First-principles data

PBEsol gives La₂AlInO₆ in R3̄ (in the La₂ScAlO₆ lattice) a theoretical direct gap E_g,dir of 4.700 eV. HSE06 predicts that HfTa₂VO₈ in C222 (at 12 GPa) has a largest on-site spin moment of 2.439 μB. r²SCAN+D3(BJ) gives C₂N₂Te in Cmce an electron effective mass m* of 1.32 mₑ. r2SCAN gives VCu3 in P4/mmm a theoretical electronic band gap of 0.0 eV. PBEsol predicts that TmMn₂Ge₂ in I4/mmm (ε_biax = +1.5% in the (110) plane) has a theoretical electronic band gap of 0.0 eV. SevenNet-l3i5 (machine-learned potential) gives Mg₂Co₃Ga in R3̄m a B_0 of 104 GPa. r2SCAN predicts that Cd₂Hg₂SeTe₃ in Cm has an average volume per atom of 34 Å³ per atom. PBEsol predicts that PbGeAs₂ in Fdd2 (remark: doubtful) has an average volume per atom of 24 Å³ per atom. PBEsol gives Hf₂Zr₂NbN₅ in R3̄m an average volume per atom of 11 Å³ per atom. Measurements on unstrained Ti2Sn (P63/mmc) find a volume of 17.81 Å³/atom (diffraction). PBEsol gives Ti₂Sn in P6₃/mmc (ε_biax = +2.4% in the (101̄0) plane) an average volume per atom of 18 Å³ per atom. SOGGA predicts that Ni7Si in Fm-3m (-2.4% uniaxial strain along [111]) has a density of electronic states g(E) within roughly 0.2 eV on either side of the Fermi level of 1.288 states/eV per atom, a spin polarisation in the vicinity of the Fermi level of -58.01 %, a largest on-site spin moment of 0.501 μB, a strain energy of 7.032 meV per atom and a longitudinal stress in uniaxial tension (+) or compression (−) of -9.179 GPa. HSE06 gives OsS₂Br₁₂ in C2/m (at 1.5 GPa) a net magnetic moment μ of 0.1 μB/atom. r2SCAN predicts that Ruddlesden-Popper Sr2TiO4 in I4/mmm (+4.5% shear strain between [110] and [001]) (remark: doubtful) has an electron effective mass m* of 0.65 mₑ. HSE06 predicts that ordered Mg₀.₄Zn₀.₆S in Imm2 has an average volume per atom of 21 Å³ per atom. HSE06 gives Sr3Ge2O7 in I4/mmm a theoretical electronic band gap of 3.4 eV. HSE06 gives ScCo2Sn in Pm-3m a theoretical electronic band gap of 0.0 eV. r2SCAN gives Hf4Si5Ge3 in Cm a formation enthalpy of -0.5 eV atom⁻¹. PBEsol gives Y₄PtGa₃ in Imm2 a formation enthalpy of -0.8 eV atom⁻¹. HSE06+D3 gives SiHBr₃ in P6₃ (at 2 GPa) a theoretical electronic band gap of 5.8 eV. r²SCAN+rVV10 predicts that HfWO4 in I-4m2 has a theoretical electronic band gap of 0.0 eV. As measured, MgSiN2 (Pna21) has a band gap of 5.6 eV (X-ray emission and absorption). rev-vdW-DF2 gives magnesium silicon nitride (MgSiN₂) in P6̄m2 a theoretical electronic band gap of 0.0 eV. PBEsol gives Mo₂CrN in P6₃/mmc an average volume per atom of 12 Å³ per atom. HSE06+D3(BJ) predicts that N2S3O in Cc has a theoretical direct gap E_g,dir of 3.196 eV. r²SCAN+D3(BJ) predicts that Ta₂SiSeTe in P3m1 (-2% uniaxial deformation along [11̄00]) has a mean transverse normal strain of 0.496 %. rMS-RPBEl gives Na₂MgH₄ in I4/mmm a formation enthalpy of -0.2 eV atom⁻¹. r2SCAN gives Ni3P in I-4 (+1.2% uniaxial strain along [001]) a mean transverse normal strain of -0.444 %. MACE-MPA-0 (machine-learned potential) predicts that Mn₄FePtCo₄ in P4mm has an average volume per atom of 12 Å³ per atom. PET-OMat-S (machine-learned potential) gives Ti₂Te in Cmcm a formation enthalpy of -0.4 eV atom⁻¹. PBEsol gives CuAlSSe in Cc (P1-ordered, unlike-pair fraction 67%) (remark: doubtful: it relaxed to a cell whose proportions differ from the given one's by over 8%) a total-energy difference E − E(ordered I212121) of -4.110 meV per atom. PET-OMat-S (machine-learned potential) predicts that TaW₂C in Cmmm has an average volume per atom of 14 Å³ per atom. MACE-MPA-0 (machine-learned potential) predicts that SrMg₄O₅ in C2/m has a Voigt–Reuss–Hill shear modulus of 66.83 GPa, a Young's modulus (Voigt–Reuss–Hill average) of 159.7 GPa, a Hill-averaged Poisson ratio of 0.195, a polycrystalline longitudinal elastic wave velocity v_l of 6.812 km s⁻¹, a shear sound speed (polycrystalline) of 4.196 km s⁻¹ and a Debye characteristic temperature from elastic data of 609.1 K. r2SCAN gives Ba₂ZnSeO₆ in Fm3̄m (+1.2% uniaxial deformation along [001]) an average volume per atom of 13 Å³ per atom.